1. Rb2AgVSe4 in Fddd: HSE06 calculated least direct gap 2.09 eV, calculated band gap with spin-orbit coupling 1.96 eV
2. KLiNb2Se4 in P-3m1: r²SCAN+rVV10 calculated least direct gap 1.35 eV
3. TeO2 in I41md: HSE06 calculated least direct gap 4.82 eV, calculated band gap with spin-orbit coupling 4.19 eV, density 5.02 g/cm³, energy above competing phases 58 meV/atom; vs experiment: TeO2 (P43212): band gap = 3.69 eV (powder, 295 K, diffuse reflectance); TeO2 (alpha-TeO2 (paratellurite), P41212): smallest direct gap = 3.79 eV (powder, diffuse reflectance spectroscopy); TeO2 (paratellurite, P41212): density = 6 g/cm³ (293 K)
4. orthorhombic CsReO4: PBE0 calculated least direct gap 7.11 eV, density 4.62 g/cm³, energy above competing phases 8 meV/atom; vs experiment: density = 4.99 g/cm³ (orthorhombic H0_4)
5. BaLa2Th(BO3)4 in P-1: r²SCAN calculated least direct gap 4.86 eV
6. TlSr2LaHf2Zr2O12 in P1: r²SCAN calculated least direct gap 3.26 eV
7. ScTi4Ni4CuGe5 in Imm2: HSE06 calculated least direct gap 0.46 eV, density 6.55 g/cm³, energy above competing phases 55 meV/atom
8. RbSc2TaO6 in R-3: PBE0 calculated least direct gap 6.82 eV, calculated band gap with spin-orbit coupling 6.73 eV, density 4.35 g/cm³, energy above competing phases 49 meV/atom
9. ZnRu2Te5 in Imm2: HSE06 calculated least direct gap 1.33 eV
10. Ag2ZnSiTe4 in I-4: r²SCAN calculated least direct gap 1.08 eV
11. SiO2 in I-42d: HSE06 calculated least direct gap 7.71 eV; vs experiment: SiO2 (P42/mnm): optical gap = 8.75 eV (single crystal, 290 K, optical absorption threshold)
12. BeAl2Se4 in Pnma: HSE06 calculated least direct gap 2.67 eV
13. ZnW6O12 in R-3: HSE06 calculated least direct gap 2.09 eV
14. CuGaSi2AsP3 in P1: r²SCANh calculated least direct gap 1.56 eV, calculated band gap with spin-orbit coupling 1.51 eV, density 3.92 g/cm³, energy above competing phases 4 meV/atom
15. PbPt2GaAl3O11 in P63mc: HSE06 calculated least direct gap 2.39 eV
16. ottemannite Sn2S3: HSE06 calculated least direct gap 1.32 eV, calculated band gap with spin-orbit coupling 1.24 eV; vs experiment: band gap = 1.15 eV (powder, optical measurement)
17. SnGeTe2 in Pmc21: r²SCAN+rVV10 calculated least direct gap 0.61 eV
18. orthorhombic antiperovskite Sr3SiO: HSE06 calculated least direct gap 0.76 eV, calculated band gap with spin-orbit coupling 0.75 eV; vs experiment: band gap = 0.84 eV (powder, diffuse reflectance), optical gap = 0.84 eV (from a Tauc plot for a direct gap, at room temperature, by diffuse reflectance, on a pressed powder)
19. beta-Sr2SiO4: HSE06 calculated least direct gap 6.37 eV, calculated band gap with spin-orbit coupling 6.34 eV
20. Li2Ti3Pt2AuAl3 in Imm2: B3LYP calculated least direct gap 1.83 eV, calculated band gap with spin-orbit coupling 1.77 eV, density 7.90 g/cm³, energy above competing phases -10 meV/atom
21. Bi2SnS4 in R-3m: HSE06 calculated least direct gap 1.18 eV
22. SrIn2As2 in P63/mmc: HSE06 calculated least direct gap 0.27 eV
23. HfSe2S in P21/m: HSE06 calculated least direct gap 0.94 eV, calculated band gap with spin-orbit coupling 0.70 eV
24. SnGeTeS in R3m: HSE06+D3 calculated least direct gap 0.63 eV, density 5.65 g/cm³, energy above competing phases 63 meV/atom